Computed values

1. Sr2ZrNbO6 (space group P4/mmm), at 6 GPa: GGA-PBE volume 13.5 Å³/atom
2. ZnF2 (zinc fluoride) (space group No. 225): GGA-PBE volume 10.9 Å³/atom [experiment: ZnF2 (P42/mnm): volume = 11.56 Å³/atom (293 K, diffraction)]
3. C3GeSi3Sn (space group No. 5): GGA-PBEsol volume 13.8 Å³/atom
4. strontium copper iron oxide Sr3CuFe2O6 (space group No. 123): GGA-PBE volume 13.8 Å³/atom
5. alpha-quartz silica (space group No. 154), -4.5% (0001) biaxial strain: GGA-PBE volume 11.6 Å³/atom [experiment: unstrained SiO2 (P3221): volume = 12.57 Å³/atom (diffraction)]
6. AlB3N3P (space group Cm): GGA-PBEsol volume 9.9 Å³/atom
7. gold aluminum oxide AuAlO2 (space group No. 166): GGA-PBE volume 11.5 Å³/atom
8. PtSi (platinum silicide) (space group No. 221): GGA-PBE volume 14.6 Å³/atom [experiment: PtSi (Pnma): volume = 14.95 Å³/atom (diffraction)]
9. Al2CS (space group No. 160): GGA-PBE volume 15.7 Å³/atom
10. ordered Ge0.625Si0.375 (space group No. 156), +1% (0001) biaxial strain: GFN1-xTB (tight binding) volume 23.8 Å³/atom
11. Ru3Ir (space group P-3m1), -2% biaxial strain in the (11-20) plane: r²SCAN volume 13.4 Å³/atom
12. platinum germanide Pt3Ge (space group No. 12): MACE-MPA-0 (machine-learned potential) volume 15.6 Å³/atom
13. ferroelectric LiTaO3 (space group R3c): GGA-PBE volume 10.8 Å³/atom [experiment: volume = 10.57 Å³/atom (293 K, diffraction)]
14. ordered Zr0.25Ti0.75Si (space group No. 25): PET-OMAD-S (machine-learned potential) volume 15.1 Å³/atom
15. C54 titanium disilicide: LDA volume 13.6 Å³/atom [experiment: volume = 14.14 Å³/atom (diffraction)]
16. CN4Nb4Ti (space group No. 160): r2SCAN+D3(BJ)-ATM volume 10.5 Å³/atom